Computed values

DFT (PBE) gives Ir2CoNi5Si8 in Pm (at 6 GPa) a computed energy gap of 0.00 eV. B3LYP+D3(BJ) gives Mg2TiGeO6 in R3 (on the lattice of Mg2SnGeO6) a computed energy gap of 4.89 eV. As measured, Mo0.5W0.5Se2 (monolayer, P63/mmc) has an optical gap of 1.65 eV (monolayer, 12 K, photoluminescence). HSE06@PBE gives orthorhombic WMoSe4 in Pmma ((100) plane strained biaxially by -2%) a computed energy gap of 1.25 eV. r2SCAN meta-GGA predicts that TiWC in P3m1 (-2% biaxial strain in the (10-10) plane) has a computed energy gap of 0.00 eV. r2SCAN+rVV10 gives trigonal TiSn3Te8 in P-3m1 a computed energy gap of 0.00 eV. DFT-LDA predicts that a 2D sheet of GeSSe has a computed energy gap of 0.00 eV. PBE0 gives orthorhombic HfZr3O8 in Pmmm (pressure: 6 GPa) a computed energy gap of 5.83 eV. HSE06 hybrid DFT gives monoclinic YSc4In3N8 in Pm ((001) plane strained biaxially by +2%) a computed energy gap of 2.24 eV.